Simulation summary

[PET-OMat-S (machine-learned potential)] monoclinic intermetallic WCo₂ in C2/m, No. 12: bulk modulus = 256 GPa
[DFT-PBEsol] orthorhombic Mn₂B₂Ga in Cmmm, No. 65: volume = 8.9 Å³ per atom
[PET-OMat-S (machine-learned potential)] tetragonal intermetallic WRh₂Al₃ in P4/mmm, No. 123: formation energy = -0.65 eV per atom
[DFT-r2SCAN] UNi5 in F-43m, +4.5% biaxial strain in the (111) plane, other dimensions held: energy relative to the unstrained cell = 65.92 meV/atom, mean in-plane stress, positive in tension = 16.76 GPa
[MACE-MPA-0 (machine-learned potential)] orthorhombic Al₂TaN₃O in Immm, No. 71: volume = 12.3 Å³ per atom
[DFT-PBEsol] rhombohedral B₆Sb in R3̄m, No. 166, on the lattice of B6As: calculated smallest direct gap = 2.778 eV
[GW (G0W0@r2SCAN)] monoclinic Sn₃PtSSe₇ in Cm, No. 8: calculated smallest direct gap = 1.201 eV
[DFT-PBEsol] cubic aluminum antimonide (AlSb) in Pa3̄, No. 205: bulk modulus = 54 GPa [measured: AlSb (zincblende, F-43m): bulk modulus 58.2 GPa]
[Stillinger-Weber (force field)] cubic ordered Hg₀.₇₅Zn₀.₂₅S in P4̄3m, No. 215, P-43m order: volume = 23.8 Å³ per atom
[WC] tetragonal intermetallic Ta₃Mo₅ in P4/mmm, No. 123: density of states within about 0.2 eV of the Fermi level = 0.493 states/eV per atom
[DFT-PBEsol] rhombohedral chromium boride (CrB₂) in R3̄m, No. 166, +1.2% biaxial strain in the (10-10) plane: volume = 7.8 Å³ per atom [measured: unstrained CrB2 (P6/mmm): volume 7.82 Å³/atom (diffraction)]
[r2SCAN+rVV10] B20 MnSi in P213: net magnetic moment = 1.01 μB per atom [measured: saturation moment per atom 0.2 μB (cubic B20, single crystal, SQUID magnetometry)]